Simulation summary

Q: What does DFT-PBEsol give for InPS4 (#82) (+0.5% axial strain in the [001] direction)?
A: The atomic volume is 23.8 Å3/atom.
In the lab, unstrained InPS4 (I-4) shows a volume of 23.87 Å³/atom (diffraction).

Q: What does PET-OMat-S (machine-learned potential) give for ordered In0.25Ga0.25Al0.5N (#121) (+1.2% equibiaxial strain in (001))?
A: The strain energy is 2.564 meV per atom and the avg. in-plane stress (+ = tension) is 2.799 GPa.

Q: What does DFT-PBEsol give for BaSr2ZrAl2O9 (#164) (+0.5% equibiaxial strain in (0001))?
A: The atomic volume is 12.2 Å3/atom.

Q: What does DFT-PBEsol give for GaAl2P3 (#156) (uniaxial strain ∥ [0001]: +3%, transverse dimensions constant)?
A: The average nearest-neighbor distance is 2.381 angstrom, the minimum first-shell distance around Ga is 2.379 angstrom and the largest Ga–ligand distance in the first coordination shell is 2.404 angstrom.

Q: What does hybrid DFT (HSE06) give for TaNbCo (Fmmm) (remark: doubtful: it includes the strain energy of another functional's geometry)?
A: The formation energy from the elements is -0.01 eV per atom.

Q: What does DFT-PBEsol give for WRhNi4 (#216)?
A: The Drude ħω_p (rms average over x, y and z) is 3.115 eV, the product of resistivity and electron mean free path, averaged over directions is 10.46 10⁻¹⁶ Ω m², the Poisson's ratio νH in the Hill approximation is 0.294, the speed of sound (longitudinal, polycrystalline) is 6.079 km/s, the transverse sound velocity vt of the polycrystalline aggregate is 3.285 km/s and the Debye temperature (elastic) is 483.4 K.

Task: estimate the PET-OMAD-S (machine-learned potential) result for MgIn2GeN4 (#121) (-1% equibiaxial strain in (100)).
Answer: strain energy 1.528 meV per atom and avg. in-plane stress (+ = tension) -1.815 GPa

Task: estimate the DFT-PBEsol result for In3PAsSb (P3m1).
Answer: bulk elastic modulus 53 GPa

Task: estimate the MACE-MPA-0 (machine-learned potential) result for Cr5Pb (#65) (remark: without LO-TO splitting).
Answer: top zone-centre optical mode 266 1/cm

Q: What does hybrid DFT (HSE06) give for WCuAl (P3112)?
A: The formation energy from the elements is 0.26 eV per atom.

Q: What does PET-OMat-S (machine-learned potential) give for Rb3AuBr2 (#139)?
A: The G_Hill is 5.50 GPa, the polycrystalline Young's modulus (Hill) is 13.99 GPa, the second-order elastic constant C11 is 17.32 GPa, the second-order elastic constant C12 is 10.09 GPa, the second-order elastic constant C13 is 3.35 GPa and the second-order elastic constant C33 is 23.66 GPa.

Task: estimate the B3LYP result for Ge6S2Te3Se (Cm).
Answer: calculated bandgap energy 1.09 eV